First-principles data

ordered Hf<sub>0.6</sub>Zr<sub>0.4</sub>Se<sub>1.4</sub>Te<sub>0.6</sub> in #156, phosphorus incorporated on the selenium sublattice (PSe) (site 6 of 7), 1 of 21 replaced / r²SCAN+D3(BJ) / lattice constant a 3.812 Å / lattice constant c 32.00 Å / mean distance from the doped site to its 3 nearest neighbours 2.505 Å / change in volume per atom -0.498 %
Al3PAs2 in Imm2 / SCAN / calculated widest gap near the Fermi level 1.737 eV / calculated gap between filled and empty levels 1.737 eV
CsBi<sub>2</sub>F<sub>7</sub>, film with its surfaces parallel to the (100) planes, ~7 Å thick, indexed on the ordered crystal's axes, outermost F replaced by Cl / r2SCAN / electron affinity 3.5 eV
Sr<sub>4</sub>TiRuO<sub>8</sub> in #65 / r2SCAN / mean distance from Ru to its 6 nearest neighbours 1.988 Å
Y<sub>6</sub>GeTe<sub>3</sub>Se<sub>2</sub>(010) in #12, thickness t = 12.4 Å / r2SCAN / surface energy 0.8 J/m²
BaPdZn<sub>2</sub> in #63 / HSE06 (remark: doubtful: it includes the strain energy of another functional's geometry) / energy of formation -0.5 eV per atom
Ag8Ga in I4/mmm, neutral H interstitial, 27-atom cell, Ga-rich / PET-MAD-S 1.6 (machine-learned potential) / defect formation energy 0.6 eV
SrNiGeN in #129 / PBEsol+DMFT / largest lasting moment of a d shell in the paramagnet 0.009 μB / largest instantaneous moment of a d shell 0.680 μB / mass enhancement of the quasiparticles 1.016
V<sub>2</sub>O<sub>3</sub> in #12 / r2SCAN / volume 10 Å³ per atom [observed: V2O3 (R-3c): volume = 9.91 Å³/atom (diffraction)]
La4N2SSe2 in C2/m, (010) surface, 4.0 Å film / r2SCAN / calculated smallest direct gap 1.851 eV
Ba<sub>2</sub>Cu<sub>2</sub>HfS<sub>5</sub> in #12, neutral sulfur vacancy (VS) (next to 1 Cu), relative to the pure elements, supercell of 30 atoms / PBEsol / defect formation energy 3.6 eV
LaAlWO6 in P312, Ti substituting for La, 1 in 6 / HSE06 (remark: doubtful) / calculated widest gap near the Fermi level 2.544 eV
Pb8Sn2Se5Te5 in P1, Sb substituting for Te (site 2 of 5), 1 in 10 / PBEsol / lattice constant a 4.383 Å / lattice constant b 7.667 Å / lattice constant c 18.15 Å / mean distance from the doped site to its 6 nearest neighbours 3.115 Å / change in volume per atom -0.724 %
ordered Ba<sub>0.5</sub>Sr<sub>0.5</sub>Cu<sub>3</sub>O<sub>4</sub> in #71 / PBEsol+DMFT / largest lasting moment of a d shell in the paramagnet 0.460 μB / largest instantaneous moment of a d shell 0.909 μB / mass enhancement of the quasiparticles 3.237
hafnon (HfSiO<sub>4</sub>), vanadium incorporated on the hafnium sublattice, 12.5% V-doped / PBEsol / net spin moment of the cell 1 μB / largest spin moment on one atom 0.902 μB
ordered In<sub>0.8</sub>Ga<sub>0.2</sub>P<sub>0.2</sub>Sb<sub>0.8</sub>(010) in #8, thickness t = 8.9 Å / PBEsol / electron affinity 3.9 eV